Calculated properties

r2SCAN+SOC gives cubic intermetallic NaIn (Fd-3m) an E_form of -0.3 eV atom⁻¹.
PET-OMat-S (machine-learned potential) gives tetragonal intermetallic Fe2Pt2Ni (I4mm) a lowest q = 0 optical phonon frequency ν_opt (minus sign if imaginary) of 77.71 1/cm.
DFT (LDA) predicts that a 2D slab of Bi2Se2Te (remark: without LO-TO splitting) has a top zone-centre optical mode of 176 1/cm.
MACE-MPA-0 (machine-learned potential) predicts that cubic V6FeGe (vanadium iron germanide) (Pm-3) (remark: without LO-TO splitting) has a top zone-centre optical mode of 181 1/cm.
HSE03 predicts that B5AlN6 (P31m) has a theoretical bandgap energy of 6.2 eV.
PET-OMat-S (machine-learned potential) predicts that tetragonal intermetallic CoAu3AgCd3 (P4mm) has an atomic volume of 18 Å³/atom.
DFT (r2SCAN) predicts that monoclinic Cd6S3Se2Te (Cm) (biaxial ε_∥ = +0.5%, (001) plane) (remark: doubtful) has a harmonic average of the effective mass of holes over crystal directions of 0.378 m0.
LDA (VWN) gives Sn2S3Se (P3m1) a theoretical direct gap E_g,dir of 0.885 eV.
DFT (r2SCAN) gives rhombohedral AlAsInP (R3m) (biaxial ε_∥ = +3%, (0001) plane) a strain energy E_s of 19.53 meV atom⁻¹ and a ⟨σ_∥⟩ (tension positive) of 4.109 GPa.
DFT (PBE) gives YScInN3 (Cmcm) an E_form of -1.1 eV atom⁻¹.
DFT (PBE) predicts that trigonal TiO2 (titanium oxide) (P3221) has a bulk elastic modulus of 73 GPa. In the lab, TiO2 (phase not stated) shows a bulk modulus of 214 GPa (adiabatic).
EAM (force field) gives orthorhombic intermetallic Fe3Co7 (Amm2) a shear modulus (VRH average) of 50.88 GPa and a Hill-averaged Young's modulus of 138.8 GPa.
DFT (LDA) gives Cu2Ru2AsSb (P4mm) an electronic DOS in a window of about ±0.2 eV centered on the Fermi energy of 0.393 states/eV per atom.
DFT (PBE) predicts that ZrSi4C5 (R3m) has a density of 3.761 g/cm³, an average distance from each atom to its closest neighbor of 1.926 angstrom, a unit-cell edge length a of 3.184 angstrom, a cell length c of 39.77 angstrom and an average distance from the Zr site to its 4 nearest neighbors of 2.130 angstrom.
DFT (PBEsol) gives orthorhombic BaPbTi2O6 (barium lead titanium oxide) (Pmm2) (shear strain of +4.5% between the [001] and [010] directions) a theoretical direct gap E_g,dir of 2.188 eV.
DFT (PBEsol) gives trigonal CSi (P3m1) a total energy with respect to the P63mc structure of 1.08 meV atom⁻¹.
DFT (PBEsol) predicts that monoclinic Cu3In2AlO6 (copper indium aluminum oxide) (C2/m) (uniaxial [100] strain of +2%) has an effective mass of electrons of 0.49 m0.
DFT (PBE) gives rhombohedral ordered Ga0.5Al1.5O3 (R32) an atomic volume of 9 Å³/atom.
DFT (LDA) gives rhombohedral Ga7Te10 (gallium telluride) (R32) (under an applied pressure of 6 GPa) a harmonic average of the effective mass of holes over crystal directions of 1.115 m0.
DFT (PBEsol) gives tetragonal intermetallic NaCa (P4/mmm) (fixed SrCa cell) an average distance from each atom to its closest neighbor of 4.014 angstrom and an average distance from the Na site to its 12 nearest neighbors of 4.023 angstrom.
r2SCAN+rVV10 gives Mo4FeCoB4 (P4/m) (+2% biaxial strain in the (110) plane) a theoretical bandgap energy of 0.0 eV.
DFT (PBEsol) predicts that TiW2Ge3Si3 (Cm) has an atomic volume of 14 Å³/atom.
DFT (LDA) gives rock-salt YTe (Fm-3m) an atomic volume of 27 Å³/atom. Experiment gives it a volume of 28.57 Å³/atom (diffraction).
WC gives trigonal Al2MoO6 (aluminum molybdenum oxide) (P-31m) (remark: doubtful: it includes the strain energy of another functional's geometry) an E_form of -2.5 eV atom⁻¹.